DFT results

## Eu₃CdO (Pm3̄m, #221)
r2SCAN results
volume per atom: 25.4 Å^3/atom

## BaCuGa (P6̄m2, #187)
r2SCAN results
volume per atom: 26.8 Å^3/atom

## CaPtP (I4₁md, #109)
r2SCAN results
volume per atom: 19.5 Å^3/atom

## Pt₃CuAl (Cmcm, #63)
r2SCAN results
volume per atom: 14.1 Å^3/atom

## Hf2Te (C2/m)
r2SCAN+rVV10 results
volume per atom: 23.7 Å^3/atom

## Bi3InTa4O16 (P2)
HSE06 results
volume per atom: 13.5 Å^3/atom

## Ca₅Ir₁₉P₁₂ (P6̄2m, #189)
r2SCAN results
volume per atom: 15.1 Å^3/atom
observed: volume 15.05 Å³/atom (diffraction)

## Mo8Ga41O (P1), no spin
r2SCAN results
volume per atom: 17.1 Å^3/atom

## LaZrSbO₆ (P312, #149)
HSE06 results
volume per atom: 14.4 Å^3/atom

## FeCo₄Ni₄ (I4/mmm, #139)
r2SCAN results
volume per atom: 10.7 Å^3/atom

## Si₆₃C (P4̄3m, #215), spin-restricted
r2SCAN results
volume per atom: 19.8 Å^3/atom

## Na6ZnO4 (P63mc)
r2SCAN results
volume per atom: 13.0 Å^3/atom

## InAlO₃ (C2/m, #12)
r2SCAN results
volume per atom: 11.8 Å^3/atom

## Tb₂PbTe (I4₁/amd, #141)
r2SCANh results
volume per atom: 30.4 Å^3/atom

## Hf₅Ge₂Sb₂ (Cmce, #64)
r2SCAN results
volume per atom: 20.6 Å^3/atom

## Ti2VO5 (Cc)
r2SCAN+U results
volume per atom: 10.7 Å^3/atom